Calculated properties

compound  space group  case  method  remark  result  experiment
TiNiSi2  Pmn21  +1.6% biaxial strain in the (001) plane, other dimensions held  DFT (PBE)  -  density of states within about 0.2 eV of the Fermi level 0.381 states/eV per atom  -
InGaAlN3  No. 156  -  HSE06@PBE  -  calculated band gap 1.58 eV  -
Ge2Si  P3m1  +2% uniaxial strain along [11-20]  Tersoff (force field)  -  volume 22.0 Å³ per atom  -
ZnPdO2  No. 53  -  DFT (PBE)  -  longest distance from Zn to its first shell of neighbours 2.041 Å  -
Co2AgCu2  No. 12  uniaxial strain ε = +1% along [001]  EAM (force field)  -  volume 12.9 Å³ per atom  -
antifluorite magnesium plumbide  -  in the Mg2Sn lattice  DFT-LDA  -  longitudinal speed of sound in a polycrystal 3.982 km/s; transverse speed of sound in a polycrystal 2.245 km/s; elastic Debye temperature 254.4 K  unstrained Mg2Pb (Fm-3m): Debye temperature = 244 K (300 K)
TiVW2N2  C2221  -2% biaxial strain in the (001) plane  DFT-LDA  -  density of states within about 0.4 eV of the Fermi level 0.413 states/eV per atom; energy relative to the unstrained cell 17.16 meV/atom; mean in-plane stress, positive in tension -12.80 GPa  -
ordered MoS1.25Se0.75  No. 156  +2% (0001) biaxial strain  rev-vdW-DF2  -  energy relative to the unstrained cell 10.55 meV/atom; mean in-plane stress, positive in tension 4.512 GPa  -
Eu3Ga3Sn4  No. 220  -  PBE+U  -  net moment 0.00 μB per atom  -
wurtzite indium nitride  No. 186  under biaxial strain of -2.25% in the (11-20) plane, other dimensions fixed  MACE-MPA-0 (machine-learned potential)  without LO-TO splitting  top optical phonon 578 cm⁻¹  InN (F-43m): highest zone-centre phonon = 457 cm⁻¹ (film, Raman scattering)
ordered K0.5Li0.5TaO3  No. 25  -  DFT (PBE)  -  static permittivity 50.5  -
Zr4Al3C6  No. 194  under 10 GPa pressure  SCAN  -  density of states within about 0.4 eV of the Fermi level 0.084 states/eV per atom  -
H2FeO2  -  free-standing 2D crystal, -0.5% equibiaxial in-plane strain  DFT-LDA  -  net moment 0.80 μB per atom  -
L10 iron platinum  No. 123  -  SCAN  -  density of states within about 0.2 eV of the Fermi level 0.600 states/eV per atom; mean Fermi velocity 5.592 10⁵ m/s; spin polarisation near the Fermi level -54.61 %; largest spin moment on one atom 3.264 μB  ordered moment = 2.8 μB (for Fe, by neutron diffraction, on a bulk sample)
TaOTe  No. 31  under 7.5 GPa pressure  WC  -  density of states within about 0.2 eV of the Fermi level 0.569 states/eV per atom  -
In2CuO4  No. 139  -  DFT (PBEsol)  -  density of states within about 0.2 eV of the Fermi level 0.105 states/eV per atom  -
cubic cesium hexafluoroaluminate  No. 225  uniaxial ε_[111] = +2%, ε⊥ = 0  HSE06 hybrid DFT  -  calculated smallest direct gap 8.589 eV  -
GaSe  -  sheet, +0.8% biaxial strain in its plane  DFT (PBE)  -  energy relative to the unstrained cell 1.093 meV/atom; mean in-plane stress, positive in tension 0.678 N/m  -
ordered Ga0.8Al0.2As  No. 160  -  GFN1-xTB (tight binding)  -  elastic Debye temperature 285.5 K  -
ordered Sn0.375Si0.125Ge0.5  No. 8  uniaxial strain ε = -0.75% along [010]  DFT (PBEsol)  -  volume 26.7 Å³ per atom  -
Ru3Ir  No. 44  +1.6% (100) biaxial strain  CHGNet 0.3.0 (machine-learned potential)  -  volume 14.2 Å³ per atom  -
α-quartz silica  -  -1% (0001) biaxial strain  DFT (PBE)  -  lattice constant a 4.979 Å; lattice constant c 5.528 Å; density 2.522 g/cm³; mean distance to the nearest neighbour 1.625 Å; shortest distance from Si to its first shell of neighbours 1.625 Å; longest distance from Si to its first shell of neighbours 1.628 Å  unstrained SiO2 (low quartz (α quartz), P3121): a = 4.913, c = 5.405 Å; unstrained SiO2 (α-quartz (low quartz), P3121): density = 2.65 g/cm³
ordered NiGe0.5Si0.5  No. 11  uniaxial ε_[100] = +2.4%, ε⊥ = 0  DFT (PBE)  -  density of states within about 0.2 eV of the Fermi level 0.301 states/eV per atom  -
Hg2PbS2Se  No. 119  -  PET-OMAD-S (machine-learned potential)  -  energy of formation -0.22 eV per atom  -